Q: What does PET-MAD-S 1.6+D3(BJ) (machine-learned potential) give for ordered In0.5Ga0.25Al0.25Sb [Cm]?
A: The lowest optical-branch frequency at the BZ center (negative for an imaginary mode) is 36.57 cm⁻¹.

Task: estimate the DFT (LDA) result for ordered In0.25Ga0.5Al0.25Sb [Pm].
Answer: ΔHf -0.10 eV atom⁻¹

Q: What does GFN1-xTB (tight binding) give for Ti [Im-3m]?
A: The volume is 17.8 Å^3/atom.
In experiments on it, the volume is 17.68 Å³/atom (298 K, diffraction).

Task: estimate the DFT-PBE result for Y2NAs [P3m1].
Answer: computed smallest direct gap 1.378 eV

Q: What does DFT-r2SCAN give for ThSi2 [Fm-3m]?
A: The volume is 26.4 Å^3/atom.
Experiment gives ThSi2 (P6/mmm) a volume of 19.35 Å³/atom (diffraction).

Task: estimate the DFT-PBEsol result for PbFCl-type BaFI.
Answer: computed smallest direct gap 3.769 eV

Q: What does rev-vdW-DF2 give for PbBrI [P3m1] (biaxially strained by -0.8% in the (0001) plane)?
A: The lowest optical-branch frequency at the BZ center (negative for an imaginary mode) is 63.32 cm⁻¹.

Task: estimate the DFT (LDA) result for NbW2Mo3 [C2/m] (biaxially strained by +1.6% in the (001) plane) (remark: doubtful).
Answer: strain energy 11.43 meV/atom